HISS run on Ca4Ir2InGaN2 (space group I4/mmm) finished: V/N = 19 Å3/atom
OFR2 run on PtPdNi2Si2 (space group P4mm), -1.6% uniaxial strain along [001] finished: V/N = 12 Å3/atom
DD-r2SCANH+SOC run on Li3Tl2Br5 (space group C2/m), +1% biaxial strain parallel to (001), zero out-of-plane strain finished: calculated bandgap = 4.8 eV
DFT (r2SCAN) run on isoferroplatinum (FePt3) (remark: not the ground state) finished: magnetic moment per atom = 1.2 μB per atom [lab value: Fe0.25Pt0.75 (alloy, Fm-3m): saturation moment per atom = 0.94 μB (4.2 K, magnetization)]
DFT (PBEsol) run on Al7P4Sb3 (space group R3m) finished: formation energy = -0.3 eV atom⁻¹
DFT (r2SCAN) run on GaAlNSb (space group R3m) finished: mass density = 5.179 g/cm³, mean nearest-neighbour distance = 2.125 angstrom, a-axis length = 3.125 angstrom, c lattice constant = 52.86 angstrom, average Sb-site bond length (4 nearest neighbors) = 3.029 angstrom
DFT (PBEsol) run on W4VN5 (space group P-6m2) finished: formation energy = -0.5 eV atom⁻¹
MACE-MPA-0+D3(BJ) (machine-learned potential) run on ZnGa2SeSTe2 (space group P1), -3% biaxial strain in the (100) plane finished: V/N = 25 Å3/atom
hybrid DFT (HSE06) run on Fe3Cu (space group P6_3/mmc) finished: near-Fermi-level density of states (DOS, window half-width ≈ 0.2 eV) = 0.401 states/eV per atom, spin polarization P close to the Fermi level = -40.01 %, maximum local spin moment = 3.191 Bohr magnetons
hybrid DFT (HSE06) run on TaNiSi4 (space group R-3m) (remark: doubtful: it includes the strain energy of another functional's geometry) finished: formation energy = -0.2 eV atom⁻¹
DFT (r2SCAN) run on Zr2In (space group P6_3/mmc) finished: out-of-plane (c-axis) ρλ product = 7.027 10⁻¹⁶ Ω m²
DFT (r2SCAN) run on VMo2 (space group C2/m) finished: V/N = 15 Å3/atom
DFT (PBEsol) run on Ga2PN (space group P4/mmm) finished: minimum optical phonon frequency ω_min at the Γ point (imaginary modes negative) = -233.0 cm⁻¹
LDA+SOC run on LiAgS (space group Cmme) finished: calculated bandgap = 1.6 eV
PET-OMat-S (machine-learned potential) run on K2Au2Se3S (space group Amm2) finished: VRH shear modulus G = 8.55 GPa, E_VRH = 22.60 GPa, Hill-averaged Poisson ratio = 0.322, polycrystalline longitudinal sound velocity = 2.451 km s⁻¹, isotropic aggregate VS = 1.256 km s⁻¹, θD from the mean sound velocity = 137.3 K
DFT (r2SCAN) run on Zr8Ni3Ge (space group P422) finished: formation energy = -0.4 eV atom⁻¹